Computed values

(001) ZnAu2O4 surface in I41/amd
functional: HSE06, as a correction to r²SCAN+rVV10
ionization potential from the HSE06 hybrid functional: 8.22 eV
E_vac − E_CBM (HSE06, most stable face): 5.63 eV

(11-20) RbGeBr3 surface in R3c, against: TiO2
functional: HSE06, as a correction to r²SCAN+rVV10
remark: a learned potential puts a cut that couldn't be used 0.07 J/m² lower
ionization potential from the HSE06 hybrid functional: 5.01 eV
electron affinity (EA) from the HSE06 hybrid functional: 3.47 eV

(100) GeAs2O7 surface in C2
functional: HSE06, as a correction to r²SCAN+rVV10
ionization potential from the HSE06 hybrid functional: 11.28 eV
electron affinity (EA) from the HSE06 hybrid functional: 6.72 eV

(001) CrTeO6 surface in P21
functional: HSE06, as a correction to r²SCAN+rVV10
ionization potential from the HSE06 hybrid functional: 9.91 eV
E_vac − E_CBM (HSE06, most stable face): 6.96 eV

(101) anatase TiO2 surface in I41/amd
functional: HSE06, as a correction to r²SCAN+rVV10
ionization potential from the HSE06 hybrid functional: 8.33 eV
E_vac − E_CBM (HSE06, most stable face): 4.70 eV
measured: ionisation energy = 8.07 eV ((101) face, photoelectron spectroscopy); TiO2 (anatase, I41/amd): electron affinity = 3.9 eV

ZnPdF6 in R-3, (01-12) surface
functional: HSE06, as a correction to r²SCAN+rVV10
ionization potential from the HSE06 hybrid functional: 11.01 eV
electron affinity (EA) from the HSE06 hybrid functional: 7.09 eV

BeCrO4 in I-4, (100) surface
functional: HSE06, as a correction to r²SCAN+rVV10
ionization potential from the HSE06 hybrid functional: 9.93 eV
E_vac − E_CBM (HSE06, most stable face): 5.84 eV

(102) Rb3CuO2 surface in P41212
functional: HSE06, as a correction to r²SCAN+rVV10
remark: about 0.5 eV less on a face of like energy
ionization potential from the HSE06 hybrid functional: 2.08 eV
E_vac − E_CBM (HSE06, most stable face): -1.00 eV

(010) Ra2PO2N2H surface in Pnma
functional: HSE06, as a correction to r²SCAN+rVV10
ionization potential from the HSE06 hybrid functional: 4.48 eV
electron affinity (EA) from the HSE06 hybrid functional: 0.16 eV

Li2Cr2O7 in P21/c, (100) surface
functional: HSE06, as a correction to r²SCAN+rVV10
remark: about 0.4 eV less on a face of like energy
ionization potential from the HSE06 hybrid functional: 9.52 eV
E_vac − E_CBM (HSE06, most stable face): 5.59 eV

(010) K2NaGaAs2 surface in Ibam
functional: HSE06, as a correction to r²SCAN+rVV10
ionization potential from the HSE06 hybrid functional: 2.45 eV
E_vac − E_CBM (HSE06, most stable face): 0.48 eV

(10-10) hexagonal Dy(OH)3 surface, against: GaAs
functional: HSE06, as a correction to r²SCAN+rVV10
remark: 4f levels left out
ionization potential from the HSE06 hybrid functional: 6.58 eV
electron affinity (EA) from the HSE06 hybrid functional: 1.04 eV